Computed values

inverse perovskite InNTi3, under biaxial strain of -2.4% in the (111) plane
functional: SCAN
calculated band gap E_g: 0.0 eV

MgVRh2 (space group Fm-3m)
functional: LDA (VWN)
net magnetization: 0.1 μB per atom

Ga3BP4 (space group I-42m), at 3 GPa
functional: DFT-HSE06
calculated min. direct gap: 1.894 eV

CrSb2Zr6 (space group No. 189), uniaxially strained by -0.5% along [1-100]
functional: DFT-r2SCAN
lattice constant a: 7.765 Å
c-axis lattice parameter: 3.695 Å
mass per unit volume: 7.224 g/cc
nearest-neighbor distance averaged over all atoms: 2.835 Å
shortest Cr–X distance (X in the first shell): 2.607 Å
longest Cr–X distance (X = first-shell neighbor): 2.633 Å

Ca2O8Si3 (space group No. 12), under biaxial strain of -0.5% in the (001) plane
functional: B3PW91
calculated min. direct gap: 6.995 eV
median optical transition energy E_med: 14.99 eV

La2NiPdPt8 (space group No. 191), +2% biaxial strain in (10-10), no Poisson relaxation
functional: DFT-HSE06
DOS near E_F (about ±0.4 eV): 0.559 states/eV per atom

Zr2IrNiGe4 (space group Pm), +3% uniaxial strain along [001]
functional: MS0
DOS near E_F (about ±0.2 eV): 0.344 states/eV per atom

C2H6N10S2 (space group No. 2), under biaxial strain of -0.5% in the (001) plane
functional: HSE06+D3
lattice constant a: 5.410 Å
lattice parameter b: 5.795 Å
c-axis lattice parameter: 7.151 Å
mass per unit volume: 1.834 g/cc
nearest-neighbor distance averaged over all atoms: 1.249 Å
shortest C–X distance (X in the first shell): 1.326 Å

Cd3P2O8 (space group P-1)
functional: DFT-r2SCAN
ΔE_f: -2.0 eV/atom

V2GaS4 (space group I41/amd), -2% uniaxial strain along [110]
functional: DFT-r2SCAN
DOS near E_F (about ±0.4 eV): 0.403 states/eV per atom
highest spin moment of any atom: 2.049 Bohr magnetons
elastic strain energy: 2.038 meV atom⁻¹
uniaxial normal stress (compression negative): -1.827 GPa

Al7As3Sb4 (space group R3m)
functional: SevenNet-l3i5 (machine-learned potential)
remark: without LO-TO splitting
top zone-centre optical mode: 349 cm^-1

LiI (space group P63/mmc)
functional: vdW-DF2
Hill-averaged shear modulus G_H: 8.39 GPa
Young's modulus E in the Hill approximation: 22.03 GPa
ν_H: 0.313
polycrystalline longitudinal sound velocity: 2.833 km/s
polycrystalline transverse sound velocity: 1.479 km/s
experiment: LiI (Fm-3m): longitudinal speed of sound = 2.846 km/s (isotropic speed), transverse speed of sound = 1.608 km/s (isotropic speed); LiI (NaCl structure, Fm-3m): shear modulus = 10.89 GPa (polycrystal, 298 K, Voigt-Reuss-Hill average of single-crystal constants, from single-crystal elastic constants), Young's modulus = 27.45 GPa (polycrystal, 298 K, Voigt-Reuss-Hill average of single-crystal constants, from single-crystal elastic constants); LiI (rock salt, Fm-3m): Poisson's ratio = 0.261 (single crystal, 295 K, Hill average of single-crystal constants, ultrasonic pulse)

CSi5Sn4 (space group No. 160)
functional: PET-OMAD-S (machine-learned potential)
C44: 29.18 GPa
ν_H: 0.290
empirical-model Hv: 5.172 GPa
polycrystalline longitudinal sound velocity: 5.075 km/s
polycrystalline transverse sound velocity: 2.759 km/s
Debye temperature (elastic): 321.5 K

chalcopyrite As2GeZn (space group No. 122), at 1 gigapascals
functional: DFT-HSE06
calculated band gap E_g: 1.1 eV
experiment: As2GeZn (chalcopyrite, I-42d) at ambient pressure: band gap = 1.16 eV

ordered PtSe1.2Te0.8 (space group No. 164)
functional: rVV10
DOS near E_F (about ±0.4 eV): 0.395 states/eV per atom
Hill-averaged shear modulus G_H: 30.78 GPa
Young's modulus E in the Hill approximation: 78.31 GPa
C11: 148.9 GPa
C12: 51.68 GPa
C13: 37.92 GPa

YAlO3 (space group Pnma), +2% biaxial strain in the (100) plane
functional: DFT-r2SCAN
directional harmonic mean hole mass ⟨1/m_h*⟩⁻¹: 1.026 m_0
elastic strain energy: 9.732 meV atom⁻¹
mean in-plane normal stress in the tension-positive convention: 7.761 GPa

Co3AgAl4 (space group P4/mmm)
functional: HSE12s
mean atomic volume: 12 A^3/atom

C4SiTaTi2 (space group No. 156), under biaxial strain of -1.5% in the (10-10) plane
functional: r²SCAN+rVV10
mean atomic volume: 12 A^3/atom

FeNiPt2 (space group No. 123), +1% strain along [100], no Poisson relaxation
functional: MACE-MPA-0 (machine-learned potential)
elastic strain energy: 1.420 meV atom⁻¹
uniaxial normal stress (compression negative): 3.259 GPa

Co2IrZr3 (space group No. 164)
functional: r²SCAN-L
calculated band gap E_g: 0.0 eV

CeFS (space group No. 129), under biaxial strain of +0.75% in the (001) plane
functional: DFT-r2SCAN
spin polarization around the Fermi energy: 98.29 %
highest spin moment of any atom: 0.948 Bohr magnetons

Ga3AsSb2 (space group Cm)
functional: PET-MAD-S 1.6 (machine-learned potential)
ΔE_f: 0.1 eV/atom

Mo2S4Te2V (space group No. 156)
functional: r²SCAN+D3(BJ)
mass per unit volume: 5.605 g/cc
nearest-neighbor distance averaged over all atoms: 2.502 Å
lattice constant a: 3.286 Å
c-axis lattice parameter: 19.84 Å
average nearest-neighbor distance at the 6-coordinate V site: 2.387 Å

CuGaO6Ti2 (space group No. 146), -3.6% biaxial strain in (10-10), no Poisson relaxation
functional: MACE-MPA-0 (machine-learned potential)
elastic strain energy: 35.62 meV atom⁻¹
mean in-plane normal stress in the tension-positive convention: -16.28 GPa